Computed values

compound; symmetry; case; measured; theory; remark; result
monoclinic ordered Si2.5Ge1.5C; Cm, no. 8; -; -; DFT (PBE); -; density of states within about 0.4 eV of the Fermi energy 0.134 states/eV per atom
TaW2; Fmmm; (001) surface, 13.5 Å film; -; r2SCAN meta-GGA; -; E_vac − EF 4.91 eV
Li16Nb2N8O; R-3; neutral Cu interstitial, 27-atom cell; -; DFT (PBE); -; maximum host-atom displacement Δr_max 2.308 Å
trigonal ordered AlP0.5As0.5; P3m1, no. 156; neutral Al monovacancy (V_{Al}) (site 5 of 6), 48-atom cell; -; DFT (PBE); doubtful: the moment doesn't fit the electron count, so bands are partly filled on this k-mesh; "total spin moment per cell 1.222 μB; largest local magnetic moment (spin contribution) 0.352 μB"
ZB gallium(III) arsenide (110); -; 16.3 Å film; bulk GaAs (cubic, F-43m): band gap = 1.35 eV; DFT (PBE); -; calculated energy band gap 0.71 eV
rhombohedral BiSbTe3; R3m, no. 160; -; -; CHGNet 0.3.0+D3(BJ) (machine-learned potential); -; atomic volume 32.5 Å^3/atom
tetragonal ZnPbO2; P4mm, no. 99; nanosheet, 2 layers; -; DFT (PBE); -; orientationally averaged effective hole mass (harmonic average) 0.540 m_0
hexagonal InTaS2 (11-20); P-6m2, no. 187; 6.6 Å film; -; DFT (PBE); doubtful: it includes the strain energy of another functional's geometry; surface formation energy 1.07 J/m^2
HfSe2; -; Pt substituting for Hf in a sheet, 1 in 12; -; HSE06 hybrid DFT; -; E_vac − E_VBM 5.89 eV
PbSnSSe; R3m; Sb substituting for Pb, 1 in 7; -; vdW-DF2; doubtful: it includes the strain energy of another functional's geometry; ΔE_sub 1.82 eV
Al2GaTi3; -; slab model of the (001) surface, about 14 Å thick ({101} on the underlying tetragonal axes); -; DFT (PBEsol); -; density of states within about 0.2 eV of the Fermi energy 1.096 states/eV per atom
Ba4HF3Cl4; I-42m; -; -; PET-MAD-S 1.6 (machine-learned potential); -; E_f -3.22 eV/atom
Sb8Se6Te3S3; -; sheet; -; DFT-LDA; -; E_f -0.17 eV/atom
tetragonal PtSi4; P4/nbm, no. 125; neutral Si-on-Pt antisite defect (Si_{Pt}), 40-atom cell; -; r2SCAN meta-GGA; -; density of states within about 0.4 eV of the Fermi energy 0.330 states/eV per atom
monoclinic SnGe3Si8; Cm, no. 8; -; -; PET-OMat-S (machine-learned potential); -; "polycrystalline shear modulus in the Voigt-Reuss-Hill approximation 49.46 GPa; E_VRH 121.2 GPa; polycrystalline Poisson's ratio ν (Hill average) 0.226; Vickers hardness (empirical model) 7.469 GPa; isotropic aggregate VP 6.328 km s⁻¹; isotropic aggregate VS 3.767 km s⁻¹"
Sn2H; -; nanosheet; -; DFT (PBE); -; "a 4.700 Å; b lattice parameter 6.647 Å; thickness between the outermost atoms 9.774 Å"
2H-WSSe; -; nanosheet, 3 layers; -; r2SCAN+rVV10; doubtful; CBM depth below vacuum 3.40 eV
tetragonal NiLaBN; P4/nmm, no. 129; neutral La monovacancy (V_{La}), 32-atom cell; -; DFT (PBE); -; "mean radial displacement of the defect's first coordination shell (positive outward) 0.023 Å; maximum host-atom displacement Δr_max 0.211 Å"
SrZn2Sb2; P-3m1; -; volume = 27.06 Å³/atom (diffraction); DFT (PBEsol); -; atomic volume 26.4 Å^3/atom
rhombohedral elemental silver (0001); R-3m, no. 166; 7.0 Å film; -; DFT (PBEsol); -; "nearest-neighbor distance averaged over all atoms 2.849 Å; z_max − z_min of the slab's atomic positions 4.635 Å; shortest interatomic distance d_min 2.849 Å"
rhombohedral NbZrC2; R-3m, no. 166; neutral C monovacancy (V_{C}), 28-atom cell, from the pure elements; -; r2SCAN meta-GGA; -; energy of formation 0.77 eV
trigonal HfSeTe; P3m1, no. 156; nanosheet, 1 layer; -; rSCAN; -; E_vac − EF 4.79 eV
tetragonal RuPbO4; P-421m, no. 113; -; -; MACE-MPA-0 (machine-learned potential); -; atomic volume 13.0 Å^3/atom
ZrTiH2; Pmmm; W substituting for Ti, 1 in 8; -; DFT (PBE); doubtful: it includes the strain energy of another functional's geometry; ΔE_sub 1.38 eV
HfSiC2; R3m; neutral Si-on-Hf antisite, 28-atom cell, from the pure elements; -; PET-OMat-S (machine-learned potential); -; energy of formation 0.06 eV
hexagonal Ta3C2Si; P63/mmc, no. 194; substitutional B on the C site (B_{C}), 6.25% B; -; DFT (PBEsol); -; density of states within about 0.4 eV of the Fermi energy 0.423 states/eV per atom
antiferrodistortive strontium titanium oxide; -; -; band gap = 3.22 eV (perovskite, single crystal, 8 K, photoluminescence); rSCAN; -; "calculated width of the largest electronic gap close to EF 2.376 eV; calculated E_gap (HOMO-LUMO) 2.376 eV"
monoclinic Cu3Ni2 (001); C2/m, no. 12; 4.0 Å film; -; DFT (PBE); -; "nearest-neighbor distance averaged over all atoms 2.440 Å; z_max − z_min of the slab's atomic positions 2.901 Å; shortest interatomic distance d_min 2.437 Å"
trigonal In4TeSeS2; P3m1, no. 156; under -1.5% of biaxial strain in the (0001) plane (on the ordered crystal's own axes); -; HSE06@PBE; -; "calculated width of the largest electronic gap close to EF 0.729 eV; calculated E_gap (HOMO-LUMO) 0.729 eV"
hexagonal AlAg; P-6m2, no. 187; substitutional Pd on the Ag site (Pd_{Ag}), 12.5% Pd; -; r2SCAN meta-GGA; -; density of states within about 0.4 eV of the Fermi energy 0.244 states/eV per atom
germanium diselenide; -; neutral Se-on-Ge antisite defect (Se_{Ge}) in a sheet, 36-atom cell, Ge-rich; -; DFT (PBE); -; energy of formation 0.95 eV
tetragonal LaSi2TaO8 (100); I-4m2, no. 119; 6.9 Å film; -; DFT (PBE); -; CBM depth below vacuum 4.08 eV